Simulation summary

crystal; symmetry; system; functional; atomic volume [A^3/atom]; expt.
Co12Zn3InN3; R3m; -; r²SCAN; 10.8; -
Rh4Pd2Be5; Cmmm; -; r²SCAN; 11.4; -
Ca6Lu2O9; P-3m1; -; r²SCAN; 13.6; -
CsLiScIn3; P4/nmm; -; r²SCAN+rVV10; 34.5; -
Ca8PbCu7F32; Cmmm; -; GGA-PBEsol; 12.9; -
CuGaI4; I-4; -; HSE; 40.4; volume 35.91 Å³/atom (diffraction)
LaSi2; P6/mmm; -; r²SCAN; 21.7; -
Al2HfS4; P63/mmc; -; r²SCAN+D4; 20.2; -
Zr2B3Bi; P-6m2; ISPIN = 1; r²SCAN+rVV10; 14.8; -
Zr5AgIn3; P63/mcm; -; r²SCAN; 21.9; -
Ca3MgAl8; P-4m2; -; r²SCAN; 20.5; -
LaCoGe; P4/nmm; -; GGA-PBEsol; 19.8; volume 20.60 Å³/atom (diffraction)
BiPdTe; P213; -; r²SCAN; 25.3; -
Be4TiN4; C2/c; -; r²SCAN; 7.9; -
Hf11Ge2N10; P-3m1; -; r²SCAN; 12.8; -
Mg4Rh2AgAuSb4; I-4; -; r²SCAN+rVV10; 21.0; -
GeAs2O7; R-3c; -; r²SCAN+rVV10; 13.4; -
Ca9Sb2Te6; P-31m; -; r²SCAN+rVV10; 34.4; -
KBaPbF5; P3m1; -; r²SCAN+U; 20.3; -
Ni4SiTe7; P3m1; -; r²SCAN; 23.2; -
K2Ba3HgAs2S2; P-3m1; -; r²SCAN; 33.9; -
CsPt2Ga; I-42d; -; r²SCAN+rVV10; 26.5; -
Sr3Ru4O12; I4/mmm; -; r²SCAN; 12.4; -
Cu2Mg7Ti9N18; C2/m; -; r²SCAN; 9.7; -
YMnSi; P4/nmm; -; SCAN; 19.1; -
ZrNb2S6; P63/mcm; -; r²SCAN+rVV10; 20.5; -
Zr6CuAu2; I4/mmm; -; r²SCAN; 20.5; -
Li17EuTa18O35N; Cm; -; r²SCAN; 9.8; -
TlGaTe2; I-42d; -; r²SCAN+rVV10; 33.4; TlGaTe2 (I4/mcm): volume 30.48 Å³/atom (diffraction)
Ba35ZnO36; P1; -; r²SCAN0; 20.2; -
Hf4PtC3; P63/mmc; -; r²SCAN; 14.1; -
TaW2Mo2; P4/nmm; -; r²SCAN; 16.1; -